ordered GaP<sub>0.25</sub>As<sub>0.75</sub> (space group R3m, rhombohedral) by PBEsol => theoretical E<sub>g</sub> (direct) 0.674 eV; vs measured: GaP0.25As0.75 (alloy, F-43m): band gap 1.72 eV (film, photoluminescence)
AgCuO (space group Cmme, orthorhombic), +2% axial strain along [001] at fixed cross-section by HSE06 (remark: doubtful: the step to a band edge, which was taken from another method's bands, may not hold here) => theoretical band gap E<sub>g</sub> 1.54 eV
Fe<sub>4</sub>PtPdNi<sub>2</sub> (space group Pmm2, orthorhombic) by PET-OMat-S (machine-learned potential) => lowest zone-center optical phonon frequency (negative if imaginary) 98.98 cm-1
YNbO<sub>4</sub> (space group P2<sub>1</sub>, monoclinic), under biaxial strain of -3% in the (001) plane by vdW-DF-cx => theoretical band gap E<sub>g</sub> 2.73 eV; vs measured: unstrained YNbO4 (monoclinic fergusonite, C2/c): band gap 4.56 eV (powder, 300 K, diffuse reflectance)
ZrCu (space group P-6m2, hexagonal) by PBE => formation energy per atom 0.15 eV/atom
YTaO<sub>4</sub> (space group P2<sub>1</sub>/c, monoclinic) by PBE => theoretical E<sub>g</sub> (direct) 3.849 eV; vs measured: YTaO4 (C2/c): optical gap 5.0 eV (single crystal, absorption edge from Tauc plots of polarized transmittance)
SnZrTe4, sheet, +1% biaxial strain in its plane by PBE => electron work function 5.31 eV
HgZnSSe (space group R3m, rhombohedral) by PBE => Hill-averaged shear modulus G<sub>H</sub> 20.11 GPa, VRH Young's modulus 53.57 GPa, C<sub>11</sub> 83.24 GPa, C<sub>12</sub> 38.67 GPa, C<sub>13</sub> 34.95 GPa, C<sub>33</sub> 96.00 GPa
Sn<sub>4</sub>SSe<sub>2</sub>Te (space group Pm, monoclinic) by LDA => m<sub>e</sub>* 0.25 m0
InSe, 2D slab, in-plane strain: +3%, biaxial by GLLB-SC (remark: doubtful) => hole effective mass m<sub>h</sub>* harmonically averaged over directions 2.639 m0
PbSnSSe (space group Amm2) by LDA => theoretical E<sub>g</sub> (direct) 0.674 eV
BiAs<sub>5</sub>Se<sub>2</sub>Te<sub>7</sub>, 2D slab, in the unit cell of BiSb<sub>5</sub>Se<sub>2</sub>Te<sub>7</sub> by LAK => theoretical E<sub>g</sub> (direct) 0.590 eV